Calculated properties

Q: What does r2SCAN+rVV10 give for monoclinic Mo1 Te6 V1 Zr1 (Cm)?
A: The average volume per atom is 26.7 Å³ per atom.

Q: What does DFT-PBEsol give for tetragonal Br3 Cs1 Pb1 (I4/mcm)?
A: The density is 4.910 g/cm^3, the average nearest-neighbour interatomic distance is 3.106 angstrom, the a-axis lattice constant is 8.115 angstrom, the lattice parameter c is 11.91 angstrom and the minimum distance from Pb to any other atom is 2.965 angstrom.
In experiments on Br3 Cs1 Pb1 (orthorhombic, Pnma), the density is 4.87 g/cm³ (300 K).

Q: What does GW (G0W0@PBEsol) give for orthorhombic Ag1 S2 Sb1 (Pnma) (pressurized to 3 GPa)?
A: The computed minimum direct band gap is 2.009 eV and the median of the optical transition energies is 4.232 eV.
Experiment gives Ag1 S2 Sb1 (miargyrite, monoclinic, Cc) at ambient pressure a band gap of 1.72 eV (powder, diffuse reflectance spectroscopy).

Task: estimate the DFT-PBEsol result for La3CuN3 (P4/mmm).
Answer: K0 125 GPa

Task: estimate the DFT-HSE06 result for tetragonal Ni1 Os1 Sc2 (P4/mmm).
Answer: mean Fermi velocity ⟨vF⟩ 5.616 10⁵ m/s, GH 71.95 GPa, E_VRH 183.8 GPa, single-crystal elastic constant C11 268.7 GPa, single-crystal elastic constant C12 82.79 GPa and single-crystal elastic constant C13 74.63 GPa

Task: estimate the QSGW result for trigonal B1 In1 P1 Sb1 (P3m1).
Answer: computed energy gap 1.02 eV

Q: What does MACE-MPA-0 (machine-learned potential) give for NiGe (C2/m) (+1.5% biaxial strain in the (001) plane, other dimensions held)?
A: The E_strain is 5.390 meV atom⁻¹ and the ⟨σ∥⟩ (tension positive) is 4.046 GPa.

Task: estimate the DFT-PBEsol result for orthorhombic Ni3 Pd2 Pt2 (Cmmm) (at the lattice parameters of Co₂Pt₂Ni₃).
Answer: net magnetic moment μ 0.40 μ_B/atom

Task: estimate the DFT-PBEsol result for Nd2MnReSn2 (P-4m2).
Answer: formation enthalpy -0.16 eV atom⁻¹

Q: What does DFT-r2SCAN give for rhombohedral As7 In8 N1 (R3) (+4.5% shear deformation between [1-100] and [0001])?
A: The average nearest-neighbour interatomic distance is 2.494 angstrom, the minimum distance from As to its nearest neighbors is 2.597 angstrom and the longest center-to-vertex distance in the As coordination polyhedron is 2.822 angstrom.

Q: What does r2SCAN+D3(BJ) give for monoclinic S (P2₁/c)?
A: The average volume per atom is 24.3 Å³ per atom.
When it is measured, the volume is 26.50 Å³/atom (diffraction).

Task: estimate the PET-OMat-S (machine-learned potential) result for orthorhombic Ta1 V2 (Cmmm) (uniaxial strain ∥ [100]: -0.8%).
Answer: average volume per atom 15.1 Å³ per atom
Measurements on unstrained Ta1 V2 (Fd-3m) find a volume of 15.29 Å³/atom (diffraction).

Task: estimate the AM05 result for Ba2CuO2ClBr (I4mm) (on the lattice of Sr2CuO2ClBr).
Answer: mean density of states in a window of roughly ±0.2 eV centred on EF 0.119 states/eV per atom

Q: What does SCAN0 give for monoclinic Br6 C4 (C2/m)?
A: The computed minimum direct band gap is 5.424 eV.

Task: estimate the DFT-r2SCAN result for W2Nb2C3 (C2/m).
Answer: formation enthalpy -0.37 eV atom⁻¹

Q: What does DFT-r2SCAN give for Sr3RuS6 (R-3c)?
A: The mean density of states in a window of roughly ±0.4 eV centred on EF is 0.677 states/eV per atom.